Formula & Symmetry & Case & Theory & Remark & Top optical phonon [cm⁻¹] & expt. \\
\hline
GeOSe & P213 & on the lattice of ZrOSe & SevenNet-l3i5 (machine-learned potential) & without LO-TO splitting & 245 & - \\
hexagonal bismuth tellurochloride & P6$_{3}$mc, #186 & under uniaxial strain of +1.5% in the [0001] direction & rVV10 & without LO-TO splitting & 186 & - \\
cubic K$_{2}$CuBiBr$_{6}$ & Fm-3m, #225 & 4 GPa & PET-MAD-S 1.6 (machine-learned potential) & without LO-TO splitting & 231 & - \\
GaNbC2 & P63mc & on the lattice of GaVC2 & PET-OMat-S (machine-learned potential) & without LO-TO splitting & 841 & - \\
tetragonal AlZrCN & P4/mmm, #123 & ε$_{biax}$ = -0.75% in the (001) plane & PET-OMAD-S (machine-learned potential) & without LO-TO splitting & 584 & - \\
LaAg5 & P6/mmm & - & AM05 & without LO-TO splitting & 219 & - \\
cubic MgZrAgTl & F-43m, #216 & - & PET-OMat-S (machine-learned potential) & without LO-TO splitting & 194 & - \\
TlBiI4 & Cmmm & - & PBEsol & without LO-TO splitting & 123 & - \\
half-Heusler yttrium platinum antimonide & - & ε$_{biax}$ = -2% in the (001) plane & r2SCAN+SOC & without LO-TO splitting & 198 & - \\
B2 TiRu & - & under uniaxial strain of -1.2% in the [110] direction & PET-OMat-S (machine-learned potential) & without LO-TO splitting & 221 & - \\
W3MoS8 & P-6m2 & +2.4% uniaxial strain along [0001], other dimensions held & PBE+D3(BJ) & without LO-TO splitting & 465 & - \\
anatase titanium dioxide & - & under biaxial strain of -3% in the (110) plane, other dimensions fixed & RPBE & without LO-TO splitting & 645 & unstrained TiO2 (anatase, I41/amd): highest zone-centre phonon = 639 cm⁻¹ (powder, Raman) \\
trigonal ScAlN$_{2}$ & P3m1, #156 & - & PBEsol & without LO-TO splitting & 662 & - \\
tetragonal iridium oxide & P4$_{2}$/mnm, #136 & under uniaxial strain of -1% in the [001] direction & LDA & without LO-TO splitting & 796 & unstrained IrO2 (rutile, P42/mnm): highest zone-centre phonon = 752 cm⁻¹ (Raman scattering) \\
cesium hexaiodostannate double perovskite & - & ε$_{biax}$ = -2% in the (001) plane & PBEsol & without LO-TO splitting & 160 & - \\
orthorhombic RuCoNiSi$_{6}$ & Imm2, #44 & - & PET-OMat-S (machine-learned potential) & without LO-TO splitting & 363 & - \\
rhombohedral TlGaP$_{2}$ & R3m, #160 & - & PBEsol & without LO-TO splitting & 344 & - \\
hexagonal tin monosulfide & P6$_{3}$mc, #186 & at the lattice parameters of PbS & LDA & without LO-TO splitting & 245 & - \\
orthorhombic HZO & Cmmm, #65 & [100]–[010] shear strain: +6.75% & PBE & without LO-TO splitting & 760 & - \\
diamond cubic Si & Fd-3m & - & LDA & without LO-TO splitting & 513 & highest zone-centre phonon = 521 cm⁻¹ (at room temperature, by Raman spectroscopy) \\
trigonal chromium(III) chloride & P3$_{2}$12, #153 & - & rVV10 & without LO-TO splitting & 369 & - \\
trigonal Ge$_{3}$Si & P-3m1, #164 & ε$_{biax}$ = +2% in the (11-20) plane & Tersoff (force field) & without LO-TO splitting & 418 & - \\
YScAlN3 & P3m1 & on the lattice of YScGaN3 & PBE & without LO-TO splitting & 621 & - \\
tetragonal ZrNiSi$_{2}$ & P4/mmm, #123 & - & WC & without LO-TO splitting & 374 & - \\